{"formula": "Y2AsTe2S", "sg": "P-3m1, No. 164", "xc": "SevenNet-0 (machine-learned potential)", "remark": "doubtful: it relaxed to a cell whose proportions differ from the given one's by over 8%", "mean atomic volume [Å³ per atom]": 26}
{"formula": "rock salt SrO", "sg": "Fm-3m, No. 225", "xc": "HSE06@PBE", "calculated bandgap energy [eV]": 5.0, "measured": "band gap 5.7 eV"}
{"formula": "CsCl-type AlRu", "case": "ε_biax = +2.4% in the (001) plane, all other strains zero", "xc": "r²SCAN", "N(E) within ~0.2 eV of E_F [states/eV per atom]": 0.803, "Fermi-surface average of v_F [10⁵ m/s]": 5.508, "strain energy per atom [meV per atom]": 22.39, "average in-plane stress (σ_xx + σ_yy)/2 (tensile > 0) [GPa]": 10.81}
{"formula": "ZnGeN2", "sg": "R3m", "case": "at 6 GPa", "xc": "GGA-PBEsol", "ΔV/V_0 [%]": -3.279}
{"formula": "barium strontium hafnium oxide (BaSrHf2O6)", "sg": "Fm-3m, No. 225", "case": "(001) biaxial strain, ε = -1.5%", "xc": "GGA-PBEsol", "calculated minimum direct energy gap [eV]": 3.677}
{"formula": "CsPbI3", "sg": "I4/mcm", "xc": "HSE06@PBE", "calculated minimum direct energy gap [eV]": 1.821}
{"formula": "CdMnO2", "sg": "R3m", "case": "on the lattice of CdZnO2", "xc": "GGA-PBE", "net magnetization [μB/atom]": 1.2}
{"formula": "BiSnSbTe4", "case": "2D sheet, uniaxially strained in-plane by +1%, normal to a shortest lattice vector", "xc": "HSE06@PBE", "calculated minimum direct energy gap [eV]": 1.034}
{"formula": "manganese chromium phosphide (MnCrP8)", "sg": "C2, No. 5", "xc": "TPSS", "net magnetization [μB/atom]": 0.1}
{"formula": "hexagonal NiSe", "sg": "P63/mmc", "xc": "GGA-PBEsol", "mean atomic volume [Å³ per atom]": 15, "measured": "volume 15.55 Å³/atom (diffraction)"}
{"formula": "Cu2ZnSiO4", "sg": "P-3m1", "xc": "GGA-PBEsol", "mean atomic volume [Å³ per atom]": 11}
{"formula": "GaB3As2Sb2", "sg": "P3m1, No. 156", "case": "[0001] axis strained uniaxially by -1.6%", "xc": "GGA-PBEsol", "N(E) within ~0.2 eV of E_F [states/eV per atom]": 0.058, "strain energy per atom [meV per atom]": 3.686, "stress along the uniaxial loading direction (positive for tension) [GPa]": -4.140}